SevenNet-0 (machine-learned potential) predicts that Sr₂ZrPbO₆ (space group No. 14) has a formation energy of -2.51 eV/atom.

HSE06 predicts that TiIrNi2Ge2 (space group P4mm) has a formation energy of -0.39 eV/atom.

SevenNet-l3i5 (machine-learned potential) gives Pt a longitudinal speed of sound in a polycrystal of 3.963 km/s, a transverse speed of sound in a polycrystal of 1.660 km/s and an elastic Debye temperature of 223.1 K. Experiment gives it a longitudinal speed of sound of 4.08 km/s (polycrystal), a transverse speed of sound of 1730 m/s (293 K) and a Debye temperature of 225 K.

PBEsol gives TaRhCoCu (space group No. 216) a lowest optical phonon at the zone centre (negative if imaginary) of 169.3 cm⁻¹.

HLE16 gives Ag₃NbSeTe₃ (space group No. 160) (Cm-ordered, unlike-pair fraction 50%) a calculated band gap of 1.13 eV.

PBEsol gives CoNi₅ (space group No. 189) (ε_biax = +2% in the (0001) plane) a magnetic moment of 0.83 μB/atom.

BEEF-vdW gives Nb₅As (space group No. 65) a density of states within about 0.2 eV of the Fermi level of 0.816 states/eV per atom.

AM05 predicts that La₃Li₂Sn₂ (space group No. 71) (+2.4% (001) biaxial strain, out-of-plane dimension fixed) has a density of states within about 0.2 eV of the Fermi level of 1.005 states/eV per atom.

LAK predicts that MgTaRh₂ (space group No. 225) has a formation energy of -0.62 eV/atom.

HSE06 predicts that Hf₃TiTa₄Si₄ (space group No. 38) (uniaxial strain ε = -3% along [010]) has a calculated band gap of 0.00 eV.

PBEsol gives CoNiP (space group No. 129) a density of 7.803 g/cm³, a mean distance to the nearest neighbour of 2.145 Å, a lattice constant a of 3.337 Å, a lattice constant c of 5.680 Å and a mean distance from the Co site to its first shell of neighbours of 2.097 Å.

r2SCAN predicts that Ti3V2Hf3 (space group Immm) (at 8 GPa) has a lattice constant a of 3.254 Å, a lattice constant b of 4.516 Å, a lattice constant c of 18.41 Å, a density of 9.587 g/cm³, a mean distance to the nearest neighbour of 2.661 Å and a shortest distance from Ti to its first shell of neighbours of 2.575 Å.